Calculated properties

The (001) surface of FeGa3 (P42/mnm) (6.5 Å film) was studied in DFT-PBEsol, where its magnetization M equals 0.25 μ_B/atom. The (11-20) face of CuCo (P-6m2) (7.4 Å thick) was studied in RPBE, where its magnetization M equals 0.82 μ_B/atom. Within DFT-r2SCAN, the (010) face of NiCo5Fe6 (Cmmm) (17.8 Å thick) is found to have a magnetization M of 2.33 μ_B/atom. The (001) face of wolframite-type manganese molybdate (P2/c) (5.0 Å thick) was studied in LDA+U (remark: not the ground state), where its magnetization M equals 0.83 μ_B/atom. The (010) face of CoFe3 (Cmmm) (5.9 Å thick) was studied in DFT-PBE, where its magnetization M equals 2.38 μ_B/atom. Within DFT-PBEsol, a (110) film of CdO (about 9 Å thick, with Cu for the outermost Cd) is found to have a magnetization M of 0.06 μ_B/atom. TiZrFe2Bi2Pb2O12 (C2) was studied in BLYP (remark: not the ground state), where its magnetization M equals 0.50 μ_B/atom. The (111) face of cobalt (Fm-3m) (10.2 Å thick) was studied in DFT-PBE, where its magnetization M equals 1.70 μ_B/atom. In the lab, Ni (Fm-3m) shows a saturation moment per atom of 0.6 μB (bulk value). fcc nickel was studied in DFT-PBEsol, where its magnetization M equals 0.63 μ_B/atom. Within DFT-PBEsol, a (0001)-oriented film of Co3Ta (thickness ~10 Å, Al replacing the outermost Co atoms) is found to have a magnetization M of 0.06 μ_B/atom. The (001) face of stranskiite (Zn2CuAs2O8) (6.3 Å thick) was studied in r2SCAN+D3(BJ), where its magnetization M equals 0.08 μ_B/atom. Within PW91, the (100) face of CuCo2 (I4/mmm) (3.8 Å thick) is found to have a magnetization M of 1.25 μ_B/atom. As measured, MnPdGe (P-62m) has a net moment of 1.17 μB/atom (at 6 K). Within DFT (LDA), MnPdGe (P-62m) is found to have a magnetization M of 1.06 μ_B/atom. Within WC, the (11-20) face of manganese bismuth (P63/mmc) (6.3 Å thick) is found to have a magnetization M of 1.82 μ_B/atom. Within WC, the (001) surface of MnFe2Ni3 (P2/m) (12.2 Å film) is found to have a magnetization M of 1.59 μ_B/atom. In the lab, Fe0.6Ni0.4 (alloy, Fm-3m) shows a saturation moment per atom of 1.8 μB (experimental value quoted from Swartzendruber et al.). Within DFT-PBEsol, Ni2Fe3 (R-3m) is found to have a magnetization M of 1.82 μ_B/atom.